Calculated properties

Compound; Symmetry; System; Method; Remark; Result; observed
MgZn₃Se₂Te₂; No. 35; -; GGA-PBEsol; -; "unit-cell parameter a 8.364 angstrom; unit-cell parameter b 8.458 angstrom; lattice parameter c 5.919 angstrom; mass per unit volume 5.026 g/cm3; mean nearest-neighbour distance 2.527 angstrom; average distance from Te to its 4 nearest neighbors 2.641 angstrom"; -
Pt₃Al; No. 221; chromium dopant on an aluminum site (Cr_Al), on 1 of 8 sublattice sites; r²SCAN; -; "unit-cell parameter a 3.893 angstrom; mean dopant-site bond length (CN = 12) 2.757 angstrom; relative change in volume per atom 0.178 %"; -
orthorhombic yttrium chromite; -; -; r²SCAN; not the ground state; "unit-cell parameter a 5.548 angstrom; unit-cell parameter b 7.552 angstrom; lattice parameter c 5.246 angstrom; mass per unit volume 5.708 g/cm3; mean nearest-neighbour distance 2.037 angstrom; minimum interatomic distance 1.983 angstrom"; a = 5.255, c = 7.536 Å (orthorhombic perovskite, Pbnm setting, on the paper's own axes), density 5780 kg/m³
Nb2PtNi; P4/mmm; -; r²SCAN; -; "unit-cell parameter a 3.892 angstrom; lattice parameter c 4.006 angstrom"; -
Sc₄PdAu₂Ga; No. 166; -; r²SCAN; -; "unit-cell parameter a 4.748 angstrom; lattice parameter c 23.22 angstrom"; -
LaNiGa₃; No. 107; zinc dopant on a gallium site (Zn_Ga) (6-fold site), on 1 of 15 sublattice sites; r²SCAN; -; "unit-cell parameter a 4.280 angstrom; lattice parameter c 10.21 angstrom; mean dopant-site bond length (CN = 2) 2.455 angstrom; relative change in volume per atom -0.144 %"; -
Sn₃Si₄Ge₇; No. 44; aluminum dopant on a silicon site (Al_Si) (site 4 of 4), on 1 of 8 sublattice sites; r²SCAN; -; "unit-cell parameter a 4.085 angstrom; unit-cell parameter b 4.094 angstrom; lattice parameter c 40.95 angstrom; mean dopant-site bond length (CN = 4) 2.481 angstrom; relative change in volume per atom 0.748 %"; -
In₃Ga₂P₂Sb₃; No. 5; -; r²SCAN; -; "unit-cell parameter a 13.65 angstrom; unit-cell parameter b 6.131 angstrom; lattice parameter c 9.608 angstrom"; -
InAl₂P₂As; No. 186; germanium dopant on an arsenic site (Ge_As), on 1 of 8 sublattice sites; r²SCAN; -; "unit-cell parameter a 3.990 angstrom; lattice parameter c 19.97 angstrom; mean dopant-site bond length (CN = 4) 2.530 angstrom; relative change in volume per atom -0.074 %"; -
Fe7Pt3Ni2; P2/m; -; GGA-PBEsol; -; "unit-cell parameter a 5.143 angstrom; unit-cell parameter b 3.679 angstrom; lattice parameter c 8.169 angstrom"; -
Sr2Zn6Sn3; P31m; -; GGA-PBEsol; -; "unit-cell parameter a 7.995 angstrom; lattice parameter c 4.423 angstrom"; -
AgInTe2; I-42d; Mo substituting for Ag, 10% Mo; r²SCAN; -; "unit-cell parameter a 6.494 angstrom; lattice parameter c 12.97 angstrom"; -